DFT results

ScGa$_2$N$_3$ (Imm2) by r2SCAN meta-GGA -> elastic Debye temperature θ$_D$ 531.3 K
Ca2ZrTiO6 (I4/m) by DFT (PBE) -> lowest ω$_{opt}$(Γ) (< 0 if imaginary) -141.2 cm^-1
wurtzite MgSe (P63mc) by vdW-DF-cx (remark: without LO-TO splitting) -> highest Γ-point phonon frequency 290 cm^-1
RuNi$_3$ (Pmmn) by DFT-LDA -> calculated band gap E$_g$ 0.00 eV
VZn$_3$ (Pm-3m), (001) plane strained biaxially by -1.5% by WC (remark: without LO-TO splitting) -> highest Γ-point phonon frequency 307 cm^-1
rutile (TiO$_2$) by Buckingham (force field) -> mean atomic volume 10.1 A^3/atom; vs measured: volume 10.39 Å³/atom (300 K, diffraction)
Heusler TaRu$_2$Al (Fm-3m) by DFT (PBEsol) -> Poisson's ratio (Voigt–Reuss–Hill average) 0.271, longitudinal sound velocity v$_l$ (polycrystalline) 6.170 km s⁻¹, aggregate shear-wave velocity V$_S$ 3.459 km s⁻¹, elastic Debye temperature θ$_D$ 471.6 K
Ga5P4As (Imm2) by DFT (PBE) -> harmonic mean of the directional hole effective masses 0.175 m0, Voigt–Reuss–Hill shear modulus 49.04 GPa, modulus of elasticity (Hill average) 120.3 GPa